According to r2SCAN+SOC, trigonal BaMgPd2Al2 (P-3m1) has a mean density of states in a window of roughly ±0.2 eV centred on EF of 0.554 states/eV per atom.
According to HSE06+D3(BJ), trigonal ZrSnS2Te2 (P3m1) has a bulk elastic modulus of 41 GPa.
At the PBEsol level, monoclinic TaNbVSi6 (P2) shows a ρ(300 K) of 37.3 micro-ohm cm.
According to r2SCAN, rhombohedral strontium carbonate (R3m) ([1-100] axis strained uniaxially by +1%) has a cell volume per atom of 12.8 A^3/atom. Experimentally, unstrained SrCO3 (Pnma) has a volume of 12.76 Å³/atom (diffraction).
According to SevenNet-l3i5 (machine-learned potential), V2Pd5Rh (I4/mmm) has a lowest zone-center optical phonon frequency (negative if imaginary) of -65.49 cm^-1.
At the PET-OMat-S (machine-learned potential) level, tetragonal Na2CaMgAs2 (P-4m2) (remark: without LO-TO splitting) shows a top zone-centre optical mode of 262 cm^-1.
According to HSE06, tetragonal LuMo5 (P4/mmm) (under uniaxial strain of +1% in the [100] direction, other dimensions fixed) has a lowest zone-center optical phonon frequency (negative if imaginary) of 55.24 cm^-1.
According to MACE-MPA-0 (machine-learned potential), tetragonal Li4Cu (I4/mmm) has a bulk elastic modulus of 19 GPa.